Crystal; Symmetry; System; Method; Remark; Result; measured
CdHg3Te6Zn2 (010) surface; Cm, #8; 13.4 Å thick film; DFT-r2SCAN; -; calculated smallest direct gap 1.270 eV; -
r-BN; -; two-dimensional (2D) nanosheet, 4-layer slab; rev-vdW-DF2; doubtful; electron affinity 2.02 eV; BN (cubic, F-43m): electron affinity = -0.3 eV
CuPt-ordered AlAs2Ga; -; substitutional cadmium on the gallium site (Cd(Ga)), site fraction 1/7; DFT-PBE; doubtful: it includes the strain energy of another functional's geometry; substitution energy 1.18 eV; -
AgBr3Cl3Cs2In; Fmm2, #42; -; WC; doubtful: the gap is so narrow that the bands may be inverted; hole mass (harmonic mean over directions) 0.497 m_e; -
MnP (100) surface; Pnma, #62; 7.7 Å thick film; DFT-PBEsol; -; surface energy 2.93 J/m²; -
GeO4Si (100) surface; C2, #5; 4.2 Å thick film; DFT-PBE; -; surface energy 0.48 J/m²; -
AgAsFe; P4/nmm, #129; -; DFT (LDA); doubtful; density of states within about 0.2 eV of the Fermi level 0.421 states/eV per atom; -
InGa3Se4; P21/m; sheet, 1 layer; HSE06@PBE; doubtful; ionization energy 6.21 eV; -
MoS2Se2W; P-6m2, #187; -; PBE+D3(BJ); -; "lattice constant a 3.210 Å; lattice constant c 12.45 Å"; -
C; R-3m; sheet, 3 layers; DFT (LDA); -; work function 4.64 eV; C (monolayer graphene, P63/mmc): work function = 4.52 eV (monolayer, scanning Kelvin probe force microscopy)
wurtzite CdTe (10-10) surface; P63mc, #186; 11.9 Å thick film; HSE03; -; ionization energy 5.60 eV; CdTe (F-43m): ionisation energy = 5.9 eV (photoemission threshold)
SnGe4STe4; Cm; -; GLLB-SC; -; hole mass (harmonic mean over directions) 0.173 m_e; -
4H-CSi; P63mc, #186; neutral carbon-on-silicon antisite (C(Si)) (site 2 of 2), periodic cell with 32 atoms; PBE0; -; "calculated widest gap near the Fermi level 3.154 eV; calculated gap between filled and empty levels 3.154 eV"; undoped CSi (4H, P63mc): band gap = 3.26 eV (indirect)
Bi3SbSe2Te4 (010) surface; Cm, #8; 4.3 Å thick film; DFT-PBEsol; -; ionization energy 4.77 eV; -
Au2PdPt12; C2/m, #12; -; DFT-PBEsol; -; formation energy 0.01 eV per atom; -
C4GeSi4Sn; Cm, #8; substitutional nitrogen on the carbon site (N(C)) (site 1 of 4), site fraction 1/12; DFT-PBE; -; density of states within about 0.4 eV of the Fermi level 0.170 states/eV per atom; -
2H-WSe2; P63/mmc; V substituting for W, under -0.5% of biaxial strain in the (0001) plane, 12.5% V; PBE+D3(BJ); doubtful: the moment doesn't fit the electron count, so bands are partly filled on this k-mesh; "net spin moment of the cell 0.648 μB; largest spin moment on one atom 0.261 μB"; -
Ti3Se4Te2; P-3m1; P substituting for Te, 1 in 8; PBE+D3(BJ); -; "lattice constant a 3.525 Å; lattice constant c 18.15 Å; mean distance from the doped site to its 3 nearest neighbours 2.394 Å; change in volume per atom -1.216 %"; -
CuPt-ordered AlInP2 (11-20) surface; R3m, #160; 6.0 Å thick film; DFT (LDA); -; electron affinity 5.02 eV; -
LiNa2O4Sb; P-6m2, #187; substitutional magnesium on the lithium site (Mg(Li)), -1% biaxial strain in the (0001) plane (indexed on the ordered cell), 1 in 4; DFT-PBEsol; -; "lattice constant a 3.566 Å; lattice constant c 9.439 Å; mean distance from the doped site to its 3 nearest neighbours 1.983 Å; change in volume per atom 1.330 %"; -
GaLiMo2O8; P-1, #2; neutral oxygen monovacancy (V(O)) (site 4 of 8), periodic cell with 24 atoms; HSE06@PBE; -; "calculated widest gap near the Fermi level 2.923 eV; calculated gap between filled and empty levels 2.923 eV"; -
Co4ScZr; F-43m, #216; neutral scandium-on-cobalt antisite (Sc(Co)), 24-atom simulation cell, with respect to the elemental phases; DFT-PBEsol; -; formation energy 1.60 eV; -
AgAlCu (100) surface; I4mm, #107; 14.2 Å thick film; DFT-PBE; -; "mean distance to the nearest neighbour 2.602 Å; distance between the film's outermost nuclei 12.93 Å; shortest distance between two atoms 2.469 Å"; -
CdGeO7SiSn; P1, #1; -; MACE-MPA-0 (machine-learned potential); -; bulk modulus 134 GPa; -